Compound  Space group  System  Functional  Remark  Result  observed
ThSi2-type BaGe2  I41/amd  -  r2SCAN  -  formation energy -0.58 eV/atom  -
ScSI  Pmmn  after r2SCAN+rVV10 structural relaxation  QSGW  -  computed band gap 3.67 eV  -
alpha-BiB3O6  C2  -  HSEsol  -  isotropic shear modulus 30.2 GPa; isotropic Young's modulus 75.6 GPa; isotropic Poisson's ratio 0.252; elastic constant C11 209 GPa; elastic constant C12 68.7 GPa; elastic constant C13 66.7 GPa  -
distorted inverse spinel lithium copper vanadate  -  r2SCAN-D4 optimized structure  HSE06  on the structure from r²SCAN+D4  electronic permittivity 4.26  -
LiSn₂As₂  R-3m  -  LDA  -  longitudinal speed of sound 3.60 km/s; transverse speed of sound 2.03 km/s; Debye temperature 236 K  -
Ga₂SnGeS₆  Fdd2  after r2SCAN+rVV10 structural relaxation  PBE0  -  computed band gap 2.90 eV  -
NdFeO3  Pnma  -  PBEsol  -  formation energy -2.42 eV/atom  formation enthalpy -1362 kJ/mol, or -2.824 eV/atom (298.15 K)
InAlP2  I-42d  -  optB88-vdW  -  formation energy -0.49 eV/atom  -
BeAl₆O₁₀ (beryllium hexaaluminate)  P2₁/c  -  rev-vdW-DF2  -  volume 8.8 Å³/atom  -
alpha-tin selenide  Pnma  -  BEEF-vdW  -  isotropic shear modulus 12.5 GPa; isotropic Young's modulus 31.1 GPa; isotropic Poisson's ratio 0.240; elastic constant C11 33.8 GPa; elastic constant C12 5.7 GPa; elastic constant C13 7.6 GPa  shear modulus 16 GPa (α), Young's modulus 26.4 GPa (ultrasonic pulse echo), Poisson's ratio 0.37 (ultrasonic pulse echo)
spinel cadmium chromium selenide  -  -  B3LYP  -  bulk modulus 65 GPa  bulk modulus 81 GPa (powder, 300 K, synchrotron XRD in helium)
K₂CuNbS₄  Fddd  -  r2SCAN  -  cohesive energy 4.22 eV per atom  -